Computed values

At the SevenNet-0 (machine-learned potential) level, the (11-20) surface of GaAlN2 (P3m1) (9.5 Å film) shows a specific surface energy of 1.9 J/m^2. At the HSE06@PBE level, a sheet of SnPtS2Se2 (Pm) (2 layers) (remark: doubtful) shows a conduction band minimum below the vacuum level of 4.3 eV. According to GGA-PBE, Ge1 Sn1(10-10) (P63/mmc) (d_slab = 17.8 Å) has a work function Φ of 4.2 eV. According to GGA-PBEsol, CdIn2Se4 (P-42m) has a V/N of 28 Å^3/atom. At the GGA-PBE level, C1 Ge2 Si2 Sn1(1 0 0) (I-4m2) (d_slab = 5.5 Å) (remark: doubtful: it includes the strain energy of another functional's geometry) shows a specific surface energy of 0.5 J/m^2. At the GGA-PBEsol level, an Ag atom occupying a Pd lattice site in Pd1 Th1 (Pnma) (sublattice concentration 1/16) shows a substitutional energy of 1.4 eV. According to GGA-PBEsol, TiSi2O6 (C222) has a unit-cell edge length a of 5.156 angstrom, a lattice parameter b of 9.436 angstrom and a length of lattice vector c of 5.825 angstrom. According to GGA-PBE, As1 In4 P3 (P-43m) has a density ρ of 4.788 g/cm³, a mean distance to the closest neighbouring atom of 2.597 angstrom, a unit-cell edge length a of 6.014 angstrom, a mean nearest-neighbour (NN) distance of arsenic for a coordination number of 4 of 2.647 angstrom and a mean nearest-neighbour (NN) distance of phosphorus for a coordination number of 4 of 2.590 angstrom. In experiments on MgO2 (Pa-3), the optical gap is 4.41 eV (nanostructure, UV-Vis absorption). At the HSE06@PBE level, MgO2 (magnesium peroxide) (R-3m) shows a calculated direct band gap of 4.699 eV. Experimentally, bulk KF (Fm-3m) has a band gap of 11.0 eV. According to GGA-PBEsol, a (0 0 1)-oriented surface of KF (potassium fluoride) (Fm-3m) (d_slab = 16.0 Å) has a calculated direct band gap of 5.309 eV. According to GGA-PBEsol, the (110) surface of MgCdTe2 (I-42d) (4.6 Å film) has a calculated direct band gap of 2.389 eV. When WSe2 (P63/mmc) is measured, the band gap is 1.2 eV (n-type). At the GGA-PBE level, a S atom occupying a Se lattice site in 2H-tungsten diselenide (sublattice concentration 1/16) shows a calculated maximum gap around the Fermi energy of 0.875 eV and a calculated energy separation between the highest filled and lowest empty states of 0.875 eV. At the GGA-PBEsol level, a neutral vacant Ti site in rhombohedral barium titanate (35-site supercell) (remark: doubtful) shows a total spin moment per cell of 4 Bohr magnetons. According to LDA, Ge2 Si1 (Pmn21) has a unit-cell edge length a of 3.928 angstrom, a lattice parameter b of 11.79 angstrom, a length of lattice vector c of 5.537 angstrom, a density ρ of 4.490 g/cm³, a mean distance to the closest neighbouring atom of 2.392 angstrom and a d_min (non-H atoms only) of 2.382 angstrom. At the PET-OMAD-S (machine-learned potential) level, N6 Nb1 Ta3 V2 (P3) shows a bulk elastic modulus of 296 GPa. At the GGA-PBE level, Cd1 Mg2 O4 Zn1(11-20) (R-3m) (d_slab = 7.7 Å) shows a conduction band minimum below the vacuum level of 4.1 eV.